First-principles data

CsErCdTe₃ (cesium erbium cadmium telluride) (Cmcm); PBEsol; longest center-to-vertex distance in the Cd coordination polyhedron: 2.837 angstrom
W (Im-3m), -0.5% [110] uniaxial strain; GFN1-xTB (tight binding); energy relative to the unstrained structure: 0.461 meV per atom; σ_uniaxial (tensile > 0): -1.839 GPa
AgBi₃S₅ (silver bismuth sulfide) (C2/m), biaxial ε∥ = +1.5%, (100) plane; HSE06; calculated direct band gap: 1.131 eV; vs experiment: unstrained AgBi3S5 (C2/m): band gap 0.6 eV (polycrystal, 295 K, diffuse reflectance absorption edge)
YScO3 (Pnma), -3% uniaxial strain along [001]; HSE06; calculated bandgap energy: 6.40 eV; vs experiment: YScO3 (phase not stated): band gap 5.8 eV (film, co-sputtered on Ge)
Nb4Mn (I4/m); HSE06 (remark: without LO-TO splitting); ω_max(Γ): 253 cm-1
Fe₆In₂SnSb (iron indium tin antimonide) (P-6m2), ferromagnetic (11-20) sheets with alternating magnetization; r2SCAN; volume: 17.2 Å³ per atom
ordered As₂S₁.₅Te₁.₅, 2D form, biaxially strained in plane by -1.5%; PBEsol; mean NN distance: 2.535 angstrom; out-of-plane distance between the outermost atoms: 6.926 angstrom; shortest center-to-vertex distance in the As coordination polyhedron: 2.344 angstrom; longest center-to-vertex distance in the As coordination polyhedron: 3.265 angstrom
RhCoNi2Cu2 (Cm); MACE-MPA-0 (machine-learned potential) (remark: without LO-TO splitting); ω_max(Γ): 257 cm-1
ScAlSi₂ (scandium aluminum silicide) (P-3m1), keeping the LaAlSi₂ lattice; HSE06 (remark: doubtful); density of states N(E) averaged over approximately EF ± 0.2 eV: 0.219 states/eV per atom
In₂Ga₂P₃As (Pm), biaxial ε∥ = +0.75%, (001) plane; optB88-vdW; volume: 25.2 Å³ per atom
B₂PN (I-42d); HSE06; C33: 493.4 GPa; C44: 274.6 GPa; polycrystalline Poisson's ratio ν (Hill average): 0.137; Vickers hardness (empirical model): 36.53 GPa; vL (polycrystal): 13.28 km s⁻¹; speed of sound (shear waves, polycrystal): 8.608 km s⁻¹
Sr₂Pt₃Sb₄ (strontium platinum antimonide) (P-4m2); PBEsol; calculated bandgap energy: 0.00 eV